Computed values

* TiN (titanium(III) nitride): r2SCAN cell volume per atom 10 Å³ per atom; vs lab value: volume 9.49 Å³/atom (diffraction)